Ti₂Sr₇O₁₁ in C2/m by r2SCAN meta-GGA → volume per atom 15 Å³ per atom
Sn₂ZnAg₂Sc₄ in P-3m1, non-spin-polarized by r2SCAN meta-GGA → volume per atom 22 Å³ per atom
Co₃O₄ in C2/m by r²SCAN+U+rVV10 → volume per atom 11 Å³ per atom; vs experiment: Co3O4 (Fd-3m): volume = 9.43 Å³/atom (296 K, diffraction)
GaAuCs₂Cl₆ in I4/mmm, non-spin-polarized by r²SCAN+rVV10 → volume per atom 28 Å³ per atom
Cd₂P₂Se₆ in R-3 by r²SCAN+D4 → volume per atom 25 Å³ per atom
CrS in C2/c by HSE06 hybrid DFT → volume per atom 17 Å³ per atom; vs experiment: CrS (P63/mmc): volume = 14.81 Å³/atom (diffraction)
Ba4PdH2F6 in I4/mmm by r²SCAN+rVV10 → volume per atom 19 Å³ per atom
MnLaCaO₄ in I4mm by r²SCAN+U → volume per atom 13 Å³ per atom
ScMn₂SbO₆ in P2₁/c by r²SCAN+rVV10 → volume per atom 11 Å³ per atom
VNiNa₂Cl₆ in R3 by r²SCAN+U → volume per atom 21 Å³ per atom
CoWSi in Ama2 by r2SCAN meta-GGA → volume per atom 12 Å³ per atom
Co₂GeSi₂ in P-3m1 by r2SCAN meta-GGA → volume per atom 12 Å³ per atom